Simulation summary

When vanadium disilicide (#63) is calculated with HSE06 (remark: without LO-TO splitting), the top zone-centre optical mode is 474 cm⁻¹.
We ran LDA on 1T-VSe2 (P-3m1) (+1.6% biaxial strain in the (0001) plane, other dimensions held) and found that its calculated band gap Eg is 0.00 eV.
When Ca2LaTaO6 (R-3) (-0.8% biaxial strain in the (0001) plane) is calculated with r²SCAN, the calculated band gap Eg is 4.42 eV.
When CaCo2GeP (#107) is calculated with MACE-MPA-0 (machine-learned potential), the E_form is -0.70 eV per atom.
When TiTaWAl (F-43m) is calculated with HSE06 (remark: without LO-TO splitting), the top zone-centre optical mode is 327 cm⁻¹.
We ran LDA on Au2GeSe3 (Imm2) and found that its E_form is -0.01 eV per atom.
When lithium uranate (#139) is calculated with MACE-MPA-0 (machine-learned potential), the mean atomic volume is 14.6 Å³/atom. In the lab, Li2UO4 (Pnma) shows a volume of 11.73 Å³/atom (diffraction).
We ran HSE06 on Ba2CrSbO6 (Fm-3m) (+1.5% biaxial strain in the (111) plane) and found that its cell parameter a is 8.099 Å, its crystallographic density Dx is 6.809 g/cc, its average distance from each atom to its closest neighbor is 2.175 Å, its shortest Ba–X distance (X in the first shell) is 2.841 Å, its distance from Ba to its farthest first-shell neighbor is 2.885 Å and its (111) out-of-plane strain is -0.751 %.
When ordered AlP0.5Sb0.5 (#156) is calculated with PET-OMAD-S (machine-learned potential), the mean atomic volume is 24.5 Å³/atom.
When NbW4RuC6 (#187) is calculated with AM05, the E_form is -0.07 eV per atom.
When TiNbRu4Al2 (#25) is calculated with r²SCAN, the E_form is -0.45 eV per atom.
When BaCuSi (#194) is calculated with AM05, the mean atomic volume is 24.3 Å³/atom.